First-principles data

DFT-r2SCAN run on trigonal InGaAs2 [No. 156], V_In⁰ (site 1 of 3), supercell of 48 atoms (remark: doubtful: the moment doesn't fit the electron count, so bands are partly filled on this k-mesh) finished: total spin moment ms of the cell = 1.13 μ_B, largest on-site spin moment = 0.319 μ_B
PW91 run on pyrite-type PdSe2, Cu_Pd, 1/8 substitution finished: density of states N(E) averaged over approximately EF ± 0.4 eV = 0.548 states/eV per atom
DFT-r2SCAN run on trigonal TiMoN2 [No. 156] finished: density of states N(E) averaged over approximately EF ± 0.4 eV = 0.477 states/eV per atom
DFT-PBEsol run on Ga2PSb [P3m1], neutral Ga vacancy (next to 1 P and 3 Sb), 36-atom cell finished: mean outward relaxation of the nearest neighbours around the defect = -0.388 angstrom, max. displacement of host atoms = 0.452 angstrom
DFT-PBEsol run on cubic TiNbCo4 [No. 216], substitutional vanadium on the Nb site, 1/4 substitution finished: density of states N(E) averaged over approximately EF ± 0.4 eV = 1.501 states/eV per atom, spin polarisation near the Fermi level = -5.79 %
PBE0@PBE run on rhombohedral Zn2SeTe [No. 160], (11-20) slab, thickness t = 6.3 Å finished: EA = 3.14 eV
DFT-PBE run on trigonal IrAl [No. 156], Cd_Al (site 2 of 4), -3% biaxial strain in the (0001) plane, 1/16 doping finished: substitutional energy = 2.19 eV
DFT-PBE run on HfZr3O8 [Pmm2], Bi substituting for Zr (site 2 of 2), 1 in 6 finished: total spin moment ms of the cell = 0.996 μ_B, largest on-site spin moment = 0.175 μ_B
DFT (LDA) run on monoclinic Ni2GeSi [No. 11], (0 0 1) slab, thickness t = 11.5 Å finished: work function Φ = 4.55 eV
DFT (LDA) run on trigonal Si4Ge3Sn [No. 156], V_Si⁰ (site 4 of 4), supercell of 32 atoms finished: density of states N(E) averaged over approximately EF ± 0.4 eV = 0.186 states/eV per atom
DFT-PBE run on SnGe3 [R3m], (11-20) surface, 4.2 Å film, hydrogen-capped finished: ionization potential (IP) = 4.95 eV
HSE06@PBE run on trigonal W2Mo2Se7Te [No. 156] finished: calculated widest band gap in the vicinity of the Fermi level = 1.075 eV, calculated occupied-unoccupied gap = 1.075 eV
DFT (LDA) run on orthorhombic Cd2SnO4, (0 1 0) slab, thickness t = 5.0 Å (remark: doubtful: it includes the strain energy of another functional's geometry) finished: specific surface energy = 1.14 J/m2
r2SCAN+rVV10 run on orthorhombic YSb [No. 71] finished: density of states N(E) averaged over approximately EF ± 0.4 eV = 0.130 states/eV per atom
DFT-PBEsol run on Si6CN7 [P1], middle pair finished: shortest C–C distance = 3.443 angstrom
DFT-r2SCAN run on ThCr2Si2-type BaZn2P2 finished: volume = 21.3 Å3/atom; vs measured: volume 21.37 Å³/atom (diffraction)
PET-MAD-S 1.6 (machine-learned potential) run on trigonal MgHgZnS3 [No. 156], (11-20) slab, thickness t = 6.0 Å finished: specific surface energy = 0.47 J/m2
PBEsol+D3(BJ) run on rhombohedral ZnSiN2 [No. 160], (11-20) slab, thickness t = 6.1 Å finished: calculated lowest direct bandgap = 1.464 eV
HSE06@PBE run on w-BN [P63mc], (11-20) surface, 7.7 Å film finished: calculated band-gap energy = 5.44 eV; vs measured: bulk BN (h-BN, P63/mmc): band gap 5.9 eV (approximate)
DFT-PBEsol run on trigonal CdZn3S4 [No. 156], V_Zn⁰ (site 2 of 3), 32-atom cell, chemical potentials of the pure elements finished: formation energy = 3.98 eV
Stillinger-Weber (force field) run on tetragonal Cd4S2TeSe [No. 121] finished: bulk elastic modulus = 54 GPa
PET-MAD-S 1.6 (machine-learned potential) run on trigonal CSi7 [No. 156] finished: volume = 17.6 Å3/atom
DFT-r2SCAN run on tetragonal VSb2 [No. 140], (1 0 1) slab, thickness t = 8.4 Å finished: work function Φ = 4.18 eV
DFT-PBEsol run on Pb5Sb [R32], (10-10) surface, 5.2 Å film finished: mean nearest-neighbour distance = 3.167 angstrom, vertical distance between the film's topmost and bottommost nuclei = 3.260 angstrom, minimum atomic pair distance r_min = 2.995 angstrom